First-principles data

At the DFT-HSE06 level, hexagonal FeGe in P6/mmm, no. 191 shows a total magnetic moment per atom of 1.4 μB/atom. Experiment gives FeGe (cubic B20, P213) a saturation moment per atom of 0.5 μB. At the r²SCANh level, C14 LaOs2 shows a lattice parameter a of 5.312 Å and a unit-cell edge length c of 9.362 Å. Experiment gives it a = 5.419, c = 9.083 Å (MgZn2 type (C14)). At the DFT (LDA) level, L12 Fe3Pt in Pm-3m, no. 221 shows a m_spin(Fe) of 1.54 μ_B and a m_spin(Pt) of 0.05 μ_B. Experimentally, Fe3Pt (Pm-3m) has an ordered moment of 2.7 μB (Cu3Au type, for Fe, 4.2 K, atomically ordered) and an ordered moment of 0.5 μB (Cu3Au type, for Pt, 4.2 K, atomically ordered). At the HSE06+D3 level, cristobalite-like BPO4 shows a volume of 10 A^3/atom. In experiments on it, the volume is 10.38 Å³/atom (diffraction). According to revPBE, tugarinovite (MoO2) has a lattice parameter a of 5.608 Å, a cell length b of 4.918 Å, a unit-cell edge length c of 5.696 Å and a β of 120.26 °. Measurements on MoO2 (P21/c) find a = 5.618, b = 4.867, c = 5.637 Å (monoclinic, powder XRD, on the paper's own axes). According to PBE+U, spinel ZnCr2S4 has a K0 of 83 GPa. As measured, it has a bulk modulus of 96 GPa (300 K, synchrotron powder XRD in a diamond anvil cell with helium). According to BEEF-vdW, Zr3Al in Pm-3m has a volume of 21 A^3/atom. In experiments on it, the volume is 21.18 Å³/atom (diffraction). At the BLYP level, Ni2TaAl in Fm-3m shows a volume of 14 A^3/atom.